We ran HSE06 on the (11-20) surface of beryllium mercury zinc sulfide BeHgZn2S4 (space group R3m) (thickness t = 7.5 Å) and found that its calculated electronic band gap is 2.95 eV.
We ran rVV10 on a sheet of WMo4S4Se6 (space group Cm) (2 layers) and found that its directionally averaged hole effective mass (harmonic mean) is 1.186 m₀.
When PuSb (Fm-3m) is measured, the volume is 30.15 Å³/atom (diffraction). When B1 PuSb is calculated with r2SCAN, the atomic volume is 31.3 Å³/atom.
We ran HSE06 on the (10-10) surface of niobium iron arsenide Nb6FeAs2 (space group P-62m) (thickness t = 12.2 Å) and found that its work function φ is 4.13 eV.
When SrIrO3 (Pnma) is measured, the band gap is 0 eV (a metal, no gap). We ran LDA on the strontium iridium oxide SrIrO3 (space group P63mc) and found that its calculated electronic band gap is 0.00 eV.
When the (11-20) surface of intermetallic NbAuAl (space group P63/mmc) (thickness t = 6.6 Å) is calculated with r2SCAN, the surface energy per unit area is 1.71 J/m^2.
We ran TASK on Cs3SbTe3 (space group R3m) and found that its directionally averaged hole effective mass (harmonic mean) is 2.578 m₀.
We ran HSE06 on the (100) surface of In4GaP4Sb (space group Imm2) (8.4 Å film) and found that its electron affinity χ is 3.71 eV.
When intermetallic Sr2InSn (space group P21/m) is calculated with r2SCAN, the atomic volume is 35.6 Å³/atom.
When a neutral Ac interstitial in AcCuTeO6 (space group P312) (27-atom simulation cell) is calculated with PBEsol (remark: doubtful: two programs disagree under PBEsol), the M_tot per cell is 3 μ_B.
When the (10-11) surface of α2-Ti3Al (thickness t = 13.5 Å) is calculated with HISS, the surface energy per unit area is 2.40 J/m^2.
When intermetallic SrMg7Al5 (space group Cm) is calculated with OFR2, the D(E) averaged from about 0.4 eV below to about 0.4 eV above EF is 0.394 states/eV per atom.
When a (001)-cut slab of intermetallic Fe2Pd8Au (≈12-Å-thick layer with the outermost Pd substituted by Cu, indices in the ordered crystal's lattice basis) is calculated with HSE12s, the work function φ is 4.35 eV.
We ran PBEsol on Br substituting for Cl in K4MnCl6 (space group Im-3m) (1 in 18) and found that its calculated largest eigenvalue gap in the neighborhood of the Fermi level is 2.063 eV and its calculated occupied-unoccupied gap is 2.063 eV.
We ran rVV10 on the tantalum tin sulfide TaSnS4 (space group C2/m) and found that its lattice parameter along the a axis is 23.67 angstrom, its b is 3.609 angstrom, its cell length c is 6.618 angstrom, its crystallographic density Dx is 5.221 g/cc, its mean NN distance is 2.509 angstrom and its interaxial angle β in the conventional cell is 105.7 degrees.
When the tin bismuth phosphide Sn4Bi2P (space group R-3m) is calculated with r2SCAN, the D(E) averaged from about 0.2 eV below to about 0.2 eV above EF is 0.431 states/eV per atom.
We ran r2SCAN on a neutral Ag interstitial in intermetallic Sc2FeAg (space group P4/mmm) (32-atom simulation cell) and found that its D(E) averaged from about 0.4 eV below to about 0.4 eV above EF is 0.457 states/eV per atom.
When Se replacing P (site 1 of 3) in Al2B6N5P3 (space group P3m1) (8.33% Se doping) is calculated with HSE12, the calculated largest eigenvalue gap in the neighborhood of the Fermi level is 1.134 eV and the calculated occupied-unoccupied gap is 0.000 eV.
We ran r2SCAN on TiMnRhSn (space group F-43m) and found that its calculated largest eigenvalue gap in the neighborhood of the Fermi level is 0.202 eV and its calculated occupied-unoccupied gap is 0.202 eV.
When the (001) surface of intermetallic ZrInSn (space group Cmcm) (thickness t = 4.2 Å) is calculated with LDA, the calculated electronic band gap is 0.00 eV.
When the (100) surface of Ti2TaNb3 (space group P-1) (10.4 Å film) is calculated with PET-OMat-S (machine-learned potential), the surface energy per unit area is 2.08 J/m^2.
When intermetallic Mg2LaPt (space group Cmcm) is calculated with SOGGA, the atomic volume is 22.6 Å³/atom.
When a 2D sheet of magnesium cadmium chloride MgCd2Cl6 is calculated with HSE06, the VBM depth below vacuum is 8.91 eV.
When intermetallic Ti2CoCu3Al2 (space group Pm) is calculated with optB88-vdW, the D(E) averaged from about 0.4 eV below to about 0.4 eV above EF is 0.711 states/eV per atom.
When the hafnium molybdenum silicide Hf2MoSi2 (space group P4/mbm) is calculated with MACE-MPA-0 (machine-learned potential), the lowest q = 0 optical phonon frequency ν_opt (minus sign if imaginary) is 47.24 cm⁻¹.
We ran SCAN+rVV10 on the (010) surface of FeSbSe (space group P21/c) (thickness t = 12.1 Å) and found that its VBM depth below vacuum is 4.78 eV.
When LaScZrPt2 (space group F222) is calculated with r2SCAN, the D(E) averaged from about 0.4 eV below to about 0.4 eV above EF is 0.794 states/eV per atom, the G_VRH is 27.68 GPa, the Hill-averaged Young's modulus is 76.64 GPa, the Poisson's ratio from the Hill-averaged bulk and shear moduli is 0.384, the aggregate compressional wave velocity VP is 3.929 km/s and the polycrystalline shear wave velocity is 1.703 km/s.
We ran PBEsol on the (100) surface of SrNiGeN (space group P4/nmm) (7.5 Å film) and found that its D(E) averaged from about 0.2 eV below to about 0.2 eV above EF is 0.240 states/eV per atom.
When Co2AsTe2 (space group P63/mmc) is calculated with r²SCAN+D3(BJ), the atomic volume is 18.7 Å³/atom.
When the (100) surface of KNOF2 (space group Pnma) (thickness t = 13.8 Å) is calculated with r2SCAN, the electron affinity χ is 3.69 eV.
We ran HSE06 on the (100) surface of CdHg2Se2Te (space group Cmc21) (thickness t = 13.2 Å) and found that its VBM depth below vacuum is 5.82 eV.
When the (0001) surface of NbCo3 (space group R-3m) (14.4 Å film) is calculated with r2SCAN, the D(E) averaged from about 0.2 eV below to about 0.2 eV above EF is 0.466 states/eV per atom, the electron spin polarization in an energy window around EF is -49.94 % and the largest local spin magnetic moment μ_spin is 1.449 μ_B.